* SrMgO2 (P3_121): rev-vdW-DF2 (remark: doubtful: it includes the strain energy of another functional's geometry) formation energy from the elements -2.85 eV/atom
* lonsdaleite germanium: rSCAN average volume per atom 23.0 Å3/atom [measured: Ge (Fd-3m): volume 22.64 Å³/atom (298 K, diffraction)]
* SrPbZnO2ICl (Cm): optB88-vdW hole effective mass (harmonic mean over directions) 0.949 m0
* Zn3PdAg (C2/c), 7.5 GPa: r2SCAN-L average volume per atom 14.2 Å3/atom